First-principles data

MACE-MPA-0 (machine-learned potential) predicts that cubic Rb4 Se4 Zr1 in P4̄3m (remark: without LO-TO splitting) has a highest Γ-point phonon frequency of 253 cm-1. revPBE+D3(BJ) gives trigonal Ga3 P2 Sb1 in P3m1 (remark: doubtful) a Voigt–Reuss–Hill shear modulus of 34.82 GPa, a VRH Young's modulus of 89.49 GPa, a c11 of 117.7 GPa, a c12 of 55.50 GPa, a c13 of 33.82 GPa and a c33 of 143.3 GPa. r²SCAN gives fluorite-type CoSi2 in Fm-3m (+3% uniaxial strain along [111]) an electronic density of states near the Fermi level (within about 0.2 eV) of 0.331 states/eV per atom, an average electron speed at the Fermi level of 7.625 10⁵ m/s, a total energy per atom referenced to zero strain of 7.827 meV atom⁻¹ and a uniaxial stress (+ tensile, − compressive) of 6.774 GPa. PBE+D4 gives trigonal aluminum antimonate in P3₁21 (biaxially strained by +3% in the (0001) plane) a calculated band gap of 2.60 eV. r²SCAN+rVV10 predicts that rhombohedral B₁₃C₂ (biaxially strained by +0.75% in the (101̄0) plane) has an electronic density of states near the Fermi level (within about 0.4 eV) of 0.201 states/eV per atom. Measurements on Pt2 Te3 (R-3m) find a volume of 23.54 Å³/atom (diffraction). PBE+D3(BJ) predicts that rhombohedral Pt2 Te3 in R3̄m has a V/N of 23.3 Å^3/atom. Experiment gives GeTe (R3m) a formation enthalpy of -7.8 kcal/mol (298 K). GGA-PBEsol gives cubic GeTe in Fm-3m an enthalpy of formation of -0.09 eV/atom. r²SCAN gives monoclinic As1 Bi3 Se1 Te5 in Cm a V/N of 33.4 Å^3/atom. GGA-PBE gives a nanosheet of ordered In₀.₅Ga₀.₅S (with the lattice vectors of InGaSe₂) a calculated direct band gap of 1.176 eV. GFN1-xTB (tight binding) predicts that rhombohedral Co3 Ir1 Si4 in R3 (remark: without LO-TO splitting) has a highest Γ-point phonon frequency of 387 cm-1. GGA-PBE gives orthorhombic Co1 Fe4 Ni1 in Amm2 (sheared by +2.25% between the [010] and [100] axes) an electronic density of states near the Fermi level (within about 0.2 eV) of 0.922 states/eV per atom, an electron spin polarization in an energy window around EF of -63.49 %, a highest spin magnetic moment among all atomic sites of 2.743 μB, a total energy per atom referenced to zero strain of 2.229 meV atom⁻¹ and a shear stress component of 2.690 GPa. GGA-PBE predicts that CsCl-type LaMg has an electronic density of states near the Fermi level (within about 0.2 eV) of 1.074 states/eV per atom and an average electron speed at the Fermi level of 3.462 10⁵ m/s. PBE+U predicts that trigonal Co2 Mn2 O9 V2 in P3̄c1 has an enthalpy of formation of -2.00 eV/atom. GGA-PBE predicts that tetragonal O8 Si1 Ti1 Zr2 in I4̄m2 (biaxially strained by +1% in the (001) plane) has a V/N of 12.0 Å^3/atom. Stillinger-Weber (force field) gives trigonal ordered ZnS₀.₈₇₅Se₀.₁₂₅ in P3m1 a V/N of 20.2 Å^3/atom. PET-MAD-S 1.6 (machine-learned potential) predicts that monoclinic Ag6 Cl2 S1 Te1 in C2 (remark: doubtful: it relaxed to a cell whose proportions differ from the given one's by over 8%) has an enthalpy of formation of -0.30 eV/atom. As measured, SrTiO3 (Pm-3m) has a volume of 11.91 Å³/atom (diffraction). rigid-ion Morse (force field) predicts that cubic SrTiO3 in Pm-3m has a V/N of 12.1 Å^3/atom. r²SCAN predicts that monoclinic ordered Hg₀.₅Zn₀.₅S in Cm has a CBM effective mass of 0.11 m_0. GFN1-xTB (tight binding) gives monoclinic ordered InP₀.₅As₀.₅ in Cm a Voigt–Reuss–Hill shear modulus of 18.90 GPa, a VRH Young's modulus of 51.29 GPa, a Poisson's ratio (Hill) of 0.357, an empirically predicted hardness HV of 2.854 GPa, a polycrystalline longitudinal elastic wave velocity vl of 4.077 km/s and a vt (polycrystal) of 1.923 km/s. GGA-PBEsol predicts that In2GaAlS6 in Cm (+1% biaxial strain in the (010) plane) has a CBM effective mass of 0.47 m_0. GGA-PBEsol gives a nanosheet of Se2 Te2 V1 W1 (uniaxial strain of +3% parallel to the shortest primitive vector) a cell length a of 3.334 Å, a cell parameter along the b axis of 6.062 Å, an average nearest-neighbor distance ⟨dNN⟩ of 2.570 Å, a distance between the outermost atomic planes of 3.865 Å, a distance from tungsten to the closest atom in its first coordination shell of 2.497 Å and an in-plane lateral strain of -0.567 %. rigid-ion Morse (force field) predicts that cubic Ba4 O12 Sn3 Zr1 in Im3̄m has a polycrystalline longitudinal elastic wave velocity vl of 6.424 km/s, a vt (polycrystal) of 3.698 km/s and an elastic-constant Debye temperature TD of 504.6 K. Experimentally, Ni4N (Pm-3m) has a = 3.72 Å (cubic, Fe4N type). GGA-PBEsol predicts that cubic tetranickel nitride in Pm3̄m has a crystallographic density Dx of 8.321 g/cm³, an average nearest-neighbor distance ⟨dNN⟩ of 1.990 Å, a cell length a of 3.675 Å and a mean first-shell distance at the Ni site of 2.345 Å. r²SCAN gives a nanosheet of Nb4 S1 Se4 Te3 (uniaxial strain of +3.2% parallel to the shortest primitive vector) (remark: doubtful) an E_vac − EF of 5.05 eV.